PdTiMoS6 (Cm), Sb substituting for S (site 1 of 6), 1 in 30 | r²SCAN+rVV10 | near-Fermi-level density of states (DOS, window half-width ≈ 0.4 eV): 0.271 states/eV per atom
PtNiCuAl3 (P4mm), neutral Al-on-Ni antisite, 24-atom cell, from the pure elements | GGA-PBEsol | formation energy: 2.16 eV
bcc iron (111), 6.4 Å film | RPBE (remark: doubtful: it includes the strain energy of another functional's geometry) | surface energy γ: 2.49 J/m^2 [experiment: Fe (Im-3m): mean surface energy 2.475 J/m² (extrapolated to 0 K, from the liquid's surface tension)]
rutile-type zirconia | GGA-PBE | length of lattice vector a: 4.903 Å | lattice parameter c: 3.266 Å | calculated density: 5.212 g/cm^3 | mean NN distance: 2.117 Å | shortest nearest-neighbor distance: 2.117 Å [experiment: ZrO2 (monoclinic, P21/c): density 5.83 g/cm³]